orthorhombic FePa2B10 (space group No. 55) was studied in r2SCAN meta-GGA, where its formation energy from the elements equals -0.55 eV/atom. hexagonal yttrium fluorosulfide (space group No. 187) was studied in r2SCAN meta-GGA, where its cell volume per atom equals 16.9 Å³ per atom. Experimentally, YSF (P63/mmc) has a volume of 19.75 Å³/atom (diffraction). cubic Mg4B6O12S (space group No. 217) was studied in r2SCAN meta-GGA, where its magnetic moment per atom equals 0.00 Bohr magnetons per atom. Within r²SCAN+U, CuMoO4-III (space group P-1) is found to have a Λ50 (r2SCAN+U phonon BTE, 300 K) of 21.8 nm, a r2SCAN+U BTE 4ph share of heat-carrying phonon scattering at T = 300 K of 14.9 % and a normalised phonon thermal conductivity κph/κph,bulk at grain size d = 50 nm and T = 300 K (r2SCAN+U) of 64 %. hexagonal LaHS (space group No. 187) was studied in r2SCAN meta-GGA, where its bulk elastic modulus equals 82 GPa. orthorhombic strontium bromide (space group No. 61) was studied in r²SCAN, averaged at 300 K, over all directions, where its mean hole effective mass mh* equals 7.06 m_e. Within Boltzmann equation in PET-MAD, on a structure that the potential relaxed and DFT didn't, trigonal Ga3ZnON3 (space group No. 156) (temperature: 300, grain: 20) is found to have a wave-like tunneling fraction of κL at 300 K from the Boltzmann transport equation with a machine learning potential of 0.00 %, a fraction of the scattering of heat-carrying phonons arising from four-phonon (4ph) processes at 300 K in a Boltzmann transport calculation with a machine learning interatomic potential (MLIP) of 5.0 %, a thermal-conductivity-weighted median phonon mean free path at 300 K from the BTE with a machine-learning interatomic potential of 301.2 nm, a κL along a at 300 K (MLIP, BTE) of 86.51 W m⁻¹ K⁻¹, a κ_lat along the b axis at 300 K from the phonon Boltzmann equation with a machine-learned potential of 86.51 W m⁻¹ K⁻¹ and a MLIP-based BTE lattice thermal conductivity along c at 300 K of 52.41 W m⁻¹ K⁻¹. Within r2SCAN meta-GGA, tetragonal AlGa2Fe (space group No. 113) is found to have an electronic dielectric permittivity εel (r2SCAN meta-GGA) of 21.35. orthorhombic Ga2Ni (space group No. 63) was studied in r2SCAN meta-GGA, where its formation energy from the elements equals -0.24 eV/atom. the (110) cubic Co2FeSc surface (space group No. 225) was studied in r2SCAN meta-GGA, where its surface energy σ equals 2.05 J/m². Within r2SCAN meta-GGA, tetragonal Nd2Ca2TeSe3 (space group No. 139) is found to have a formation energy from the elements of -2.05 eV/atom. orthorhombic iron tetrafluoride (space group No. 43) (temperature: 300) was studied in r²SCAN+U (remark: without scattering by spins), where its lattice thermal conductivity along the most conductive direction at 300 K (BTE, r2SCAN+U) equals 3.52 W m⁻¹ K⁻¹, its orientation-averaged κph at 300 K with all elements monoisotopic (Boltzmann transport, r2SCAN with a Hubbard U correction) equals 2.79 W m⁻¹ K⁻¹, its κL along a at 300 K (BTE, r2SCAN+U) equals 3.05 W m⁻¹ K⁻¹, its r2SCAN+U phonon thermal conductivity in the b direction at 300 K from the Boltzmann transport equation equals 3.52 W m⁻¹ K⁻¹ and its c-axis lattice thermal conductivity at 300 K from the Boltzmann transport equation with r2SCAN+U equals 1.79 W m⁻¹ K⁻¹.